Th2H3N3 [Cm, no. 8] / r²SCAN+rVV10 / theoretical band gap E_g 2.44 eV
GaLiSi2N4 [I-4, no. 82] / HSE06 / theoretical band gap E_g 4.57 eV
WMgCa2O6 [P2_1/c, no. 14] / r²SCAN+rVV10 / theoretical band gap E_g 3.83 eV
GaPt3Ca2 [R-3m, no. 166] / r2SCAN / theoretical band gap E_g 0.00 eV
ZnS [P4/nmm] / HSE06 / theoretical band gap E_g 2.94 eV; vs lab value: ZnS (cubic, F-43m): band gap 3.68 eV (298 K)
InLuBaO4 [Pnma, no. 62] / HSE06 / theoretical band gap E_g 4.46 eV
OsMg2H6 [Fm-3m, no. 225] / an optimally tuned hybrid with spin-orbit coupling / theoretical band gap E_g 4.88 eV
KCuZrSe3 [Cmcm] / r²SCAN+rVV10 / theoretical band gap E_g 0.49 eV; vs lab value: band gap 0.9 eV (powder, diffuse reflectance)
ZrKSe2F [P2_1/m, no. 11] / HSE06 / theoretical band gap E_g 1.93 eV
SnPd2Y [Fm-3m, no. 225] / r²SCAN+rVV10 / theoretical band gap E_g 0.00 eV; vs lab value: band gap 0 eV (a metal, no gap)
ScGaS3 [Cmc21] / HSE06 / theoretical band gap E_g 2.65 eV
PtKBr3 [P2_1/c, no. 14] / r²SCAN+rVV10 / theoretical band gap E_g 1.67 eV
BaRbF3 [P4/nmm, no. 129] / r2SCAN / theoretical band gap E_g 6.38 eV
PdLiTe [F-43m, no. 216] / r²SCAN+rVV10 / theoretical band gap E_g 0.00 eV
SnZrSb [Pnma, no. 62] / PBEsol / theoretical band gap E_g 0.00 eV
Sr2CaTeO6 [C2/m] / HSE06 / theoretical band gap E_g 5.35 eV; vs lab value: Sr2CaTeO6 (monoclinic double perovskite, P21/c): band gap 3.75 eV (ceramic, UV-vis diffuse reflectance)
ZnNa2GeO4 [Pc, no. 7] / HSE06 / theoretical band gap E_g 4.56 eV
LiSiBO4 [I-4, no. 82] / TASK / theoretical band gap E_g 9.40 eV
NaAs4O6Cl [P6/mmm, no. 191] / HSE06 / theoretical band gap E_g 4.50 eV
Rb3PdF5 [P4/mbm] / r2SCAN / theoretical band gap E_g 2.80 eV
orthorhombic SnCaO3 / HSE06 / theoretical band gap E_g 4.19 eV; vs lab value: band gap 4.6 eV (powder, diffuse reflectance)
MoBeO4 [I-4, no. 82] / DD-r²SCANH with spin-orbit coupling / theoretical band gap E_g 7.89 eV
YSr2SbO6 [P2_1/c, no. 14] / HSE06 / theoretical band gap E_g 5.78 eV
CuLaAsP [P4/nmm, no. 129] / PBEsol / theoretical band gap E_g 0.00 eV
CsSbO3 [P-31c, no. 163] / HSE06 / theoretical band gap E_g 4.11 eV
zinc blende BePo / r2SCAN / theoretical band gap E_g 1.97 eV
Hf5Ge3Si [P6_3/mcm, no. 193] / r2SCAN / theoretical band gap E_g 0.00 eV
BiBa2 [I4/mmm, no. 139] / PBE / theoretical band gap E_g 0.00 eV
Sr2P2O7 [C2/c, no. 15] / r²SCAN+rVV10 / theoretical band gap E_g 6.27 eV
Ir2RbAs2 [I4/mmm, no. 139] / r2SCAN / theoretical band gap E_g 0.00 eV
Pt2Na2O3 [P4_12_12, no. 92] / HSE06 / theoretical band gap E_g 2.63 eV
TlTh2C2Te2 [C2/m, no. 12] / r2SCAN / theoretical band gap E_g 0.00 eV